First-principles data

With SCAN, we obtain for Ba₂Bi₂O₅ (space group P2₁/c) (remark: doubtful: it includes the strain energy of another functional's geometry) an E_f of -2.1 eV per atom.
With PW91, we obtain for RuCoAl₂ (space group I4/mmm) (+2% uniaxial strain along [100], other dimensions held) an E(ε) − E(0) of 5.304 meV atom⁻¹ and an axial stress under uniaxial loading (tensile positive) of 6.472 GPa.
Calculations on NaCuS (space group P4/nmm) (+1% biaxial strain in the (001) plane) with HSE yield a calculated min. direct gap of 1.643 eV.
With PBE+U, we obtain for TlFeW₂O₈ (space group P2/c) a maximum atom-resolved spin moment of 4.320 μ_B.
With PET-OMat-S (machine-learned potential), we obtain for TaNb4CN4 (space group Amm2) (at 12 GPa) a volume per atom of 11 Å³ per atom.
With LDA, we obtain for ordered Si₀.₅Sn₀.₅ (space group P6₃mc) (+1% biaxial strain in the (0001) plane, other dimensions held) a calculated Eg of 0.0 eV.
With r²SCAN+D4, we obtain for monoclinic KO₃Cl a volume per atom of 17 Å³ per atom. Experiment gives it a volume of 17.05 Å³/atom (diffraction).
With MACE-MPA-0 (machine-learned potential), we obtain for CoRhAs (space group P6̄2m) (at 4 GPa) a volume per atom of 14 Å³ per atom. Measurements on CoRhAs (Pnma) at ambient pressure find a volume of 12.99 Å³/atom (diffraction).
With WC, we obtain for ordered Pd₂Ge₀.₇₅Si₀.₂₅ (space group Pmm2) (on the lattice of Ni8Ge3Si) a density of states N(E) averaged over approximately EF ± 0.4 eV of 0.321 states/eV per atom.
With r²SCAN, we obtain for Pb2SbTaO6 (space group P4/mmm) a density ρ of 9.446 g/cm^3, an avg. NN distance rNN of 2.202 Å, an a of 4.133 Å, a lattice parameter c of 8.366 Å and an average distance from the Pb site to its 12 nearest neighbors of 2.937 Å.
With PET-OMat-S (machine-learned potential), we obtain for Au₃Sb (space group Pmmn) (remark: doubtful: it relaxed to a cell whose proportions differ from the given one's by over 8%) a structural energy difference relative to the Pmm2 form of -22.84 meV atom⁻¹.
Calculations on Ta2Nb2TiWN6 (space group P-6) with LDA yield a calculated Eg of 0.0 eV.